- Cs2NaInCl6 (Fm-3m), -0.8% biaxial strain in the (001) plane: GGA-PBE (remark: doubtful) orientationally averaged effective hole mass (harmonic average) 1.609 m_e
- orthorhombic ordered CoNiSi3.5Ge0.5 (Fmm2): r²SCAN atomic volume 12.9 Å^3/atom
- trigonal ordered HfS0.5Se0.5Te (P3m1): rSCAN density of electronic states g(E) within roughly 0.2 eV on either side of the Fermi level 0.123 states/eV per atom
- monoclinic ZnVAsO6 (Cm): GGA-PBEsol atomic volume 12.2 Å^3/atom
- trigonal Ga6N5P (P3m1), +1% biaxial strain in the (0001) plane: r²SCAN density of electronic states g(E) within roughly 0.4 eV on either side of the Fermi level 0.036 states/eV per atom
- RbLi2SrSe4 (I4mm): LDA atomic volume 22.9 Å^3/atom
- rock-salt CaS, +1% uniaxial strain along [001]: GLLB-SC calculated E_g^dir 5.506 eV; vs measured: unstrained CaS (Fm-3m): smallest direct gap 5.3 eV
- trigonal ordered Ge0.5Si2Sn0.5C2 (P3m1): MACE-MPA-0 (machine-learned potential) (remark: doubtful: it relaxed to a cell whose proportions differ from the given one's by over 8%) bulk modulus B 135 GPa
- SiGe3 (Cm): GGA-PBEsol average Si-site bond length (4 nearest neighbors) 2.398 Å
- Zr2Ta3NbN6 (P-6m2): GGA-PBEsol density of electronic states g(E) within roughly 0.4 eV on either side of the Fermi level 0.284 states/eV per atom
- Fe4Co3Ni (Cmmm): GGA-PBEsol net magnetization 2.14 Bohr magnetons per atom
- orthorhombic GaB3N2As2 (Pmm2): r²SCAN calculated bandgap energy 0.44 eV
- orthorhombic ordered Si0.75Ge0.25O2 (Cmmm): MACE-MPA-0+D3(BJ) (machine-learned potential) (remark: without LO-TO splitting) highest optical phonon frequency at Γ 918 cm⁻¹
- monoclinic PtNiGe2 (P21/m): GGA-PBE atomic volume 15.4 Å^3/atom
- rhombohedral ordered In0.6Ga0.2Al0.2N (R3m): MACE-MPA-0+D3(BJ) (machine-learned potential) elastic stiffness coefficient c44 43.29 GPa, Hill-averaged Poisson ratio 0.319, Vickers hardness predicted by an empirical model 7.917 GPa, isotropic aggregate V_P 5.639 km/s, polycrystalline shear wave velocity 2.908 km/s, Debye temperature derived from elastic moduli 405.2 K
- Co3NiSi8 (C2/m), +0.5% biaxial strain in the (001) plane: GGA-PBEsol longest Si bond length in the first coordination shell 2.338 Å, strain perpendicular to the (001) plane -0.499 %
- SnMgS2 (P4mm), at 2 GPa: HSE06@PBE calculated bandgap energy 0.57 eV
- CdCl2 (R-3m): rev-vdW-DF2 bulk modulus B 22 GPa
- CsCl-type AgCl: PBE+D2 (remark: doubtful: it includes the strain energy of another functional's geometry) total energy with respect to the Cmcm structure 65.82 meV/atom
- trigonal RuRhCo2 (P3m1), -0.75% biaxial strain in the (0001) plane: LDA net magnetization 0.67 Bohr magnetons per atom
- monoclinic ordered WSe0.75Te1.25 (Pm): rev-vdW-DF2 average W-site bond length (6 nearest neighbors) 2.667 Å
- monoclinic CdIn2Se2Te2 (C2), +1.5% uniaxial strain along [100]: PBEsol+D3(BJ) orientationally averaged effective hole mass (harmonic average) 0.139 m_e, energy difference ΔE with respect to the unstrained lattice 1.682 meV/atom, longitudinal stress in uniaxial tension (+) or compression (−) 0.815 GPa
- Nb2CAs MAX phase (P63/mmc), +0.75% biaxial strain in the (0001) plane: LDA density of electronic states g(E) within roughly 0.2 eV on either side of the Fermi level 0.342 states/eV per atom
- V3MoSe6Te2 (Pm), on the lattice of W3MoSe6Te2: rev-vdW-DF2 average nearest-neighbour interatomic distance 2.527 Å, average V-site bond length (6 nearest neighbors) 2.540 Å
- rhombohedral NaAuBr2 (R-3m), at 0.5 GPa: r²SCAN unit cell dimension a 4.225 Å, crystal density 6.361 g/cm^3, average nearest-neighbour interatomic distance 2.903 Å, d_min(Na–first shell) 2.952 Å, longest Na bond length in the first coordination shell 2.952 Å, volume change -1.452 %
- cubic La2MgTl (Fm-3m): GGA-PBEsol (remark: without LO-TO splitting) highest optical phonon frequency at Γ 185 cm⁻¹
- orthorhombic NiGe (Pnma), -2.4% biaxial strain in the (001) plane: GGA-PBEsol atomic volume 12.9 Å^3/atom; vs measured: unstrained NiGe (Pnma): volume 13.40 Å³/atom (diffraction)
- orthorhombic In8N7As (Fmm2): GFN1-xTB (tight binding) (remark: without LO-TO splitting) highest optical phonon frequency at Γ 435 cm⁻¹
- HfZr2N3 (P21/m): GGA-PBE heat of formation -1.76 eV per atom
- orthorhombic CdZn2Te3 (C2221), +2.25% biaxial strain in the (100) plane, other dimensions held: r²SCAN calculated bandgap energy 1.29 eV
- rhombohedral ordered Ge2Sn0.5Si0.5N4 (R3m), +1% biaxial strain in the (0001) plane: r²SCAN atomic volume 10.3 Å^3/atom
- cubic CaTaSbO6 (F-43m): GGA-PBEsol electron band mass 0.37 m_e